Calculations on rhombohedral Cd5Sn [R32, no. 155] (-1% equibiaxial strain in (0001)) with DFT (PBEsol) (remark: doubtful) yield an E_strained − E_unstrained of 3.506 meV atom⁻¹.
Calculations on Ga2Al2SbPAs2 [Fmm2] with PBE0@PBE yield a calculated bandgap of 2.1 eV.
Calculations on tetragonal Ba2ZrSnO6 [P4/mmm, no. 123] with SevenNet-l3i5 (machine-learned potential) yield a GH of 89.26 GPa, a Hill-averaged Young's modulus of 222.3 GPa, an elastic constant C11 of 274.2 GPa, an elastic constant C12 of 77.69 GPa, an elastic constant C13 of 81.66 GPa and an elastic constant C33 of 279.0 GPa.
Calculations on ZrNbCN [P4mm] (-3% uniaxial strain along [001]) with r2SCAN meta-GGA yield an average DOS within approximately ±0.4 eV of the Fermi level of 0.357 states/eV per atom, an E_strained − E_unstrained of 21.43 meV atom⁻¹ and a uniaxial stress σ (positive in tension) of -20.76 GPa.
With DFT (PBEsol), we obtain for orthorhombic MoCoNi2 [Pmmm, no. 47] (lattice parameters set to MnCoNi2 values) an average DOS within approximately ±0.4 eV of the Fermi level of 1.245 states/eV per atom and a maximum spin magnetic moment on a single atom of 0.760 μB.
With PET-OMat-S (machine-learned potential), we obtain for monoclinic Ni3AuCu2Sn2 [Pm, no. 6] (+2.4% equibiaxial strain in (001)) an atomic volume of 15 A^3/atom.
Calculations on TiW [Cmmm] (+1% biaxial strain in the (001) plane) with revPBE (remark: without LO-TO splitting) yield a highest phonon wavenumber at q = 0 (without LO–TO splitting) of 235 cm-1.
As measured, unstrained InAs (F-43m) has a band gap of 0.35 eV (298 K). Calculations on zinc-blende InAs [F-43m] (-2% biaxial strain in the (001) plane) with PBEsol0 yield a calculated lowest direct band-gap energy E_dir of 0.332 eV.
Calculations on a sheet of TaSe2 (uniaxial ΔL/L0 = +2% along the in-plane direction orthogonal to a shortest lattice vector) with PET-MAD-S 1.6 (machine-learned potential) yield an E_strained − E_unstrained of 3.043 meV atom⁻¹ and a σ2D (uniaxial, tensile positive) of 1.382 N/m.
With r2SCAN+rVV10, we obtain for orthorhombic Ru3Ir [Imm2, no. 44] an average DOS within approximately ±0.2 eV of the Fermi level of 0.756 states/eV per atom and a ⟨vF⟩ of 6.307 10⁵ m/s.
With DFT (PBE), we obtain for orthorhombic HoFeCrSi2 [Pbcm, no. 57] an a-axis lattice constant of 7.819 Å, a lattice parameter b of 7.316 Å and a unit-cell parameter c of 5.237 Å.
Calculations on monoclinic Sb2RuFeO6 [C2/m, no. 12] with MACE-MPA-0 (machine-learned potential) yield a lowest zone-center optical phonon frequency (negative if imaginary) of -286.9 cm-1.
With WC, we obtain for trigonal Rb3BrI2 [P-3m1, no. 164] a lowest zone-center optical phonon frequency (negative if imaginary) of 39.38 cm-1.
With r2SCAN meta-GGA, we obtain for tetragonal MgCuPI [P4/mmm, no. 123] a calculated bandgap of 0.0 eV.
With DFT (PBEsol), we obtain for GaAl2As3 [P3m1] (+1.6% uniaxial strain along [1-100]) an electron effective mass of 0.07 m_e.
With DFT-LDA, we obtain for orthorhombic Ga2Al2PN3 [Amm2, no. 38] (Ama2 ordered phase) (remark: doubtful: it includes the strain energy of another functional's geometry) a formation energy from the elements of -0.9 eV atom⁻¹.
With r2SCAN meta-GGA, we obtain for hexagonal RbO [P6_3/mmc, no. 194] a calculated lowest direct band-gap energy E_dir of 2.811 eV.
With r2SCAN+rVV10, we obtain for trigonal GaAl2NAs2 [P3m1, no. 156] an atomic volume of 18 A^3/atom.
When Rh (Fm-3m) is measured, the C44 is 184 GPa (single crystal), the Poisson's ratio is 0.27, the longitudinal speed of sound is 6190 m/s (fcc, 293 K), the transverse speed of sound is 3470 m/s and the Debye temperature is 480 K (fcc). With DFT (PBE), we obtain for cubic Rh [Fm-3m, no. 225] an elastic constant C44 of 179.1 GPa, a polycrystalline Poisson's ratio ν (Hill average) of 0.255, a polycrystalline longitudinal elastic wave velocity vl of 6.108 km s⁻¹, a polycrystalline transverse sound velocity of 3.505 km s⁻¹ and an elastic-constant Debye temperature TD of 479.1 K.
Calculations on rhombohedral InAlCdO4 [R3m, no. 160] (lattice parameters set to InAlZnO4 values) with DFT (PBE) yield a calculated bandgap of 1.4 eV.
Calculations on trigonal Ga6N5P [P3m1, no. 156] with GFN1-xTB (tight binding) yield an elastic constant C44 of 33.17 GPa.
With PBE+D3(BJ), we obtain for trigonal Ga3B3N5As [P3m1, no. 156] (-1.6% equibiaxial strain in (0001)) a strain perpendicular to the (0001) plane of 0.107 %.
With DFT (PBE), we obtain for monoclinic Hf5CN4 [C2/m, no. 12] (uniaxial strain ε = -1% along [010]) an a-axis lattice constant of 10.73 Å, a lattice parameter b of 3.191 Å, a unit-cell parameter c of 7.923 Å, a density ρ of 13.53 g cm⁻³, a ⟨dNN⟩ of 2.252 Å and a minimum first-shell distance around Hf of 2.246 Å.
Calculations on monoclinic Ir2PtNiSi4 [Pm, no. 6] with LAK yield an average DOS within approximately ±0.2 eV of the Fermi level of 0.227 states/eV per atom.
Calculations on AgLiTa2S6 [Cmmm] (at 1.5 GPa) with r2SCAN meta-GGA yield an atomic volume of 20 A^3/atom.
With DFT (PBEsol), we obtain for rhombohedral Cd7ZnS4Te4 [R3m, no. 160] (uniaxial strain ε = +3% along [0001]) an atomic volume of 29 A^3/atom.
With DFT (PBEsol), we obtain for a sheet of Ti2Sn2S7Se (+0.8% uniaxial strain along a shortest lattice vector) an E_vac − EF of 6.1 eV.
Calculations on trigonal TaWCrC [P-3m1, no. 164] (uniaxial strain ε = +1.2% along [0001]) with vdW-DF-cx yield an average DOS within approximately ±0.2 eV of the Fermi level of 0.829 states/eV per atom.
With DFT (PBEsol), we obtain for tetragonal Cd3BN3 [P4/mmm, no. 123] (+2% strain along the [100] axis, no transverse cell relaxation) a ⟨dNN⟩ of 1.894 Å, a minimum first-shell distance around B of 1.359 Å and a distance from boron to the furthest atom in its first coordination sphere of 1.359 Å.
In the lab, TiO2 (P42/mnm) shows a volume of 10.39 Å³/atom (diffraction). With SevenNet-0 (machine-learned potential), we obtain for TiO2(B) an atomic volume of 12 A^3/atom.
Calculations on a sheet of CaHI with DFT (PBE) yield an electron effective mass of 0.63 m_e.
Calculations on Pb5CdTe6 [C2/m] with DFT (PBEsol) (remark: doubtful: the gap is so narrow that the bands may be inverted) yield an electron effective mass of 0.17 m_e.